Calculated properties

crystal, symmetry, system, functional, result, measured
ZnMn12Al7Si11O44(AsO4), "P1, No. 1", -, r2SCAN+U, shear modulus 87 GPa; Young's modulus 223 GPa, -
CaPt, "P2_13, No. 198", -, r²SCAN, V/N 21.7 Å³/atom, -
CsCa8Ga9Ta2Si6TeO42, C2, -, GGA-PBEsol, V/N 12.6 Å³/atom, -
YHfGe, P4/nmm, -, r²SCAN, mean formation energy of a set of vacancies 2.31 eV, -
V2Te3, C2/m, -, r2SCAN+rVV10, "maximum local magnetic moment 2.31 μB; magnetic polarization J 0.38 T; magnitude of the spin polarization at the Fermi level 91 %; lowest energy among non-FM spin configurations, referenced to FM 13 meV per magnetic atom", -
LiTl11Pa4F32, "Amm2, No. 38", (111) slab, r²SCAN, surface energy γ 0.18 J/m2, -
ZnHf2O5, "Cmcm, No. 63", -, r²SCAN, shear modulus 59 GPa; Young's modulus 157 GPa, -
Ac6MoO12, "R-3, No. 148", -, r²SCAN, density 8.20 g cm⁻³; formation energy ΔEcp relative to the most competing phases 31 meV per atom; E_coh per atom 6.57 eV/atom, -
Cu13O7, C2/m, -, r2SCAN+U+rVV10, shear modulus 11 GPa; Young's modulus 32 GPa, -
K3TlNbO3F3, "Amm2, No. 38", -, r2SCAN+rVV10, density 4.59 g cm⁻³; E_coh per atom 4.79 eV/atom, -
Cs3K2Mg4F13, "I4/mmm, No. 139", -, r2SCAN+rVV10, bulk modulus 61 GPa, -
Al4(P2S6)3, "C2, No. 5", -, DD-r2SCANH, calculated bandgap 3.67 eV, -
La3Bi5O8I8, "P4mm, No. 99", -, r2SCAN+rVV10, V/N 25.2 Å³/atom, -
Ti3Hg2B4, "Immm, No. 71", -, r²SCAN, shear modulus 58 GPa; Young's modulus 150 GPa, -
Pr6Dy9H4O15F11, "Cm, No. 8", -, r²SCAN, density 7.37 g cm⁻³; formation energy ΔEcp relative to the most competing phases 33 meV per atom, -
Cs3Sc8Th3Se16, "R-3m, No. 166", -, GGA-PBEsol, shear modulus 27 GPa; Young's modulus 69 GPa, -
HfP2S6, "P4_2/m, No. 84", -, HSE, "calculated smallest direct band-gap energy Eg,dir 3.08 eV; calculated band gap with SOC 2.73 eV", -
Zn2P2S6, C2/m, -, r2SCAN+rVV10, formation energy -0.53 eV/atom, -
BiSb3Te6, R3m, -, HSE, "calculated smallest direct band-gap energy Eg,dir 0.54 eV", "BiSb3Te6 (alloy, R-3m): band gap 0.17 eV (FTIR absorption edge)"
NaTi2Cl6, "C2/m, No. 12", -, r2SCAN+U, V/N 24.0 Å³/atom, -
Bi6CuZr6S19Cl5, "P2_1/m, No. 11", -, "r2SCAN+rVV10, for its lowest face", γs 0.22 J/m2; surface IP 5.46 eV, -
ZnFeCr4O8, F222, -, r2SCAN+U, V/N 10.4 Å³/atom, -
Mo2C, I41/amd, -, r²SCAN, formation energy -0.06 eV/atom, "Mo2C (phase not stated): formation enthalpy -11 kcal/mol (298 K, combustion calorimetry)"
GdBi18Sb5Se36, "Pm, No. 6", -, r2SCAN+rVV10, density 6.98 g cm⁻³; formation energy ΔEcp relative to the most competing phases 24 meV per atom; E_coh per atom 3.14 eV/atom, -
Bi2ZrO4Se, "P4/mmm, No. 123", -, DD-r2SCANH with spin-orbit coupling, offset of the lowest direct gap above the band gap computed with DD-r²SCANH 0.58 eV, -
Sr4AcAsSe4, P21/m, "neutral Se vacancy, Se-rich", r2SCAN+rVV10, formation energy E_f 5.23 eV, -
Cu3B2O6, "Cmmm, No. 65", (021) slab, r2SCAN+U+rVV10, ionization potential (IP) 6.28 eV, -
Pt2SeS, P-4m2, -, HSE, V/N 20.1 Å³/atom, -
Cd4O(PO4)2, P21/c, -, r²SCAN, formation energy -1.91 eV/atom, -
CaFe3Ni2, "P6/mmm, No. 191", -, r²SCAN, area-averaged γ of the equilibrium crystal shape (ECS) 1.65 J/m2; relative area of the most exposed facet family in the Wulff construction 26 %; ECS flatness 1; particle elongation (Gibbs–Wulff construction) 1.18; sphericity Ψ of the equilibrium particle shape 0.97; formation energy at a particle size of 5 nm 0.248 eV/atom, -
NaSr4SiS4, "I-4, No. 82", -, r²SCAN, shear modulus 26 GPa; Young's modulus 65 GPa, -
MgAs2O6, "Pbcn, No. 60", -, HSE, calculated bandgap 5.22 eV, -